Calculated properties

Compound & Symmetry & Functional & Result & measured \\
\hline
B6Sb & R-3m & r2SCAN & density 4.29 g/cm³; energy above competing phases 1 meV/atom; cohesive energy 5.67 eV/atom & - \\
alpha-Bi2Ti4O11 & - & DD-r2SCANH with spin-orbit coupling & excess of the least direct gap over the band gap by DD-r2SCANH 0.38 eV & - \\
Zr3GeO8 & Fmm2 & r2SCAN & volume 11.1 Å³ per atom & Zr3GeO8 (I-42m): volume = 10.91 Å³/atom (diffraction) \\
B2 LuIr & - & r2SCAN & bulk modulus 160 GPa & - \\
Sr2Ca(SO4)F4 & Pmma & HSE06 & energy of formation -3.16 eV per atom & - \\
Pb4ZrTiO12 (lead zirconium titanium oxide) & Cmmm & r2SCAN+rVV10 & bulk modulus 174 GPa & - \\
PmSmMgSiO6 & P21 & r2SCAN & energy of formation -3.42 eV per atom & - \\
Sc3Ti13C8 (scandium titanium carbide) & Pm-3m & r2SCAN & energy of formation -0.67 eV per atom & - \\